First-principles data

Task: estimate the mBEEF result for Co6NiGe2Si2 in P3m1.
Answer: magnetic moment per atom 0.60 Bohr magnetons per atom

Q: What does HSE06+BSE give for Ca6W2N6O in R-3 (at 9 GPa)?
A: The binding energy of the first direct exciton is 0.367 eV.

Q: What does r2SCAN+D3(BJ) give for In2AlGaSe6 in R3m (+0.75% uniaxial strain along [11-20])?
A: The volume is 25.5 Å3/atom.

Q: What does DFT-HSE06 give for Ca3SiN3 in R-3 (on the lattice of Sr3SiN3)?
A: The nearest-neighbor distance averaged over all atoms is 2.077 angstrom and the average Ca-site bond length (5 nearest neighbors) is 2.628 angstrom.

Task: estimate the PET-OMat-S (machine-learned potential) result for ZrNb3MoN5 in Imm2.
Answer: volume 11.1 Å3/atom

Q: What does r2SCAN+D3(BJ) give for Na4SrTe2F2 in P4/mmm (at 4 GPa)?
A: The volume is 23.6 Å3/atom.

Task: estimate the DFT-r2SCAN result for Pt6Ag2Zn in Fmmm.
Answer: longest Ag–X distance (X = first-shell neighbor) 2.856 angstrom

Q: What does MACE-MPA-0 (machine-learned potential) give for CaO6Br2 in C2/c?
A: The enthalpy of formation is -0.86 eV per atom.
In experiments on CaO6Br2 (phase not stated), the formation enthalpy is -685.8 kJ/mol (298.15 K).

Task: estimate the DFT-HSE06 result for Mg3WN4 in C2/m.
Answer: theoretical bandgap 3.00 eV

Q: What does DFT-HSE06 give for NbS in P-6m2 (remark: doubtful: it includes the strain energy of another functional's geometry)?
A: The enthalpy of formation is -1.04 eV per atom.

Task: estimate the B1WC result for C10H8BrAs3O2 in P21/m.
Answer: theoretical bandgap 2.38 eV

Q: What does MS0 give for Al2BNP2 in Cm (remark: doubtful: it includes the strain energy of another functional's geometry)?
A: The enthalpy of formation is -0.70 eV per atom.

Q: What does DFT-PBEsol give for Ni2CuIn in P4/mmm?
A: The average DOS within approximately ±0.2 eV of the Fermi level is 0.342 states/eV per atom, the Hill-averaged shear modulus GH is 70.84 GPa, the VRH-averaged elastic modulus E is 185.8 GPa, the elastic stiffness constant C11 is 229.8 GPa, the elastic stiffness constant C12 is 121.1 GPa and the elastic stiffness constant C13 is 140.7 GPa.

Q: What does DFT-HSE06 give for Sn4GeTe5 in I4/mmm (+3% uniaxial strain along [001], other dimensions held)?
A: The theoretical direct gap Eg,dir is 0.341 eV.

Task: estimate the DFT-r2SCAN result for Ti3Si3CN5 in P3m1.
Answer: enthalpy of formation -1.00 eV per atom

Task: estimate the DFT-r2SCAN result for Fe5B2Si in I4/mcm (at 9 GPa).
Answer: magnetic moment per atom 1.29 Bohr magnetons per atom
Experiment gives Fe5B2Si (I4/mcm) a net moment of 1.13 μB/atom (at 5 K, from the magnetisation in 5 T, on a polycrystal).